First-principles data

[SevenNet-l3i5 (machine-learned potential)] RuPdP (F-43m, cubic): B0 = 242 GPa
[DFT-LDA] Rb2CaMgAs2 (P-4m2, tetragonal): electron effective mass m* = 0.15 m_0
[r2SCAN meta-GGA] La2InSbTe6 (Cm, monoclinic): hole eff. mass (directional harmonic avg.) = 0.521 m_0
[rev-vdW-DF2] Ta2WAl (Fm-3m, cubic): N(E) within ~0.2 eV of EF = 1.129 states/eV per atom, Fermi-surface average of vF = 2.701 10⁵ m/s
[HSE06 hybrid DFT] Lu2RhNi3 (R-3m, rhombohedral): V/N = 15.2 A^3/atom
[r2SCAN meta-GGA] Pt3In2Cu (P-3m1), on the lattice of Pt3Ag2Cu: average nearest-neighbor distance = 2.696 angstrom, mean bond length between the In site and its 12 nearest neighbours = 2.826 angstrom
[optB88-vdW] cotunnite HfO2 (Pnma): V/N = 9.8 A^3/atom [measured: HfO2 (P21/c): volume 11.53 Å³/atom (diffraction)]
[PET-OMat-S (machine-learned potential)] SrCa3Cl8 (Pm-3m): ΔHf = -2.56 eV atom⁻¹
[r2SCAN meta-GGA] Zr2MoWGe4Si4 (C222): V/N = 16.0 A^3/atom
[r2SCAN meta-GGA] ZnSc2GeN4 (I-4, tetragonal): theoretical smallest direct gap = 3.344 eV
[DFT (PBEsol)] Mg2Sc2Si2O (I4/mmm): N(E) within ~0.2 eV of EF = 0.185 states/eV per atom, arithmetic mean of the Voigt and Reuss shear moduli = 50.84 GPa, Young's modulus (Voigt–Reuss–Hill average) = 127.6 GPa, C11 = 192.2 GPa, C12 = 41.25 GPa, C13 = 44.90 GPa
[DFT (PBEsol)] MgCd4SeS4 (I-4): electron effective mass m* = 0.14 m_0
[DFT (PBEsol)] NaCd2InSeS3 (Cm, monoclinic): ΔHf = -0.72 eV atom⁻¹
[r2SCAN+rVV10] Ba3Sb2O8 (R-3m, rhombohedral), biaxially strained by -1.2% in the (0001) plane: V/N = 17.0 A^3/atom
[SevenNet-0 (machine-learned potential)] IrPdO4 (Cmmm): arithmetic mean of the Voigt and Reuss shear moduli = 45.47 GPa, Young's modulus (Voigt–Reuss–Hill average) = 127.0 GPa, Hill-averaged Poisson ratio = 0.397, polycrystalline longitudinal sound velocity = 5.443 km/s, isotropic aggregate VS = 2.250 km/s, elastic Debye temperature θD = 339.1 K
[r2SCAN meta-GGA] ScHfGa6 (P4/mmm, tetragonal): lattice parameter along the a axis = 4.068 angstrom, unit cell dimension c = 8.122 angstrom, crystal density = 7.929 g/cm3, average nearest-neighbor distance = 2.868 angstrom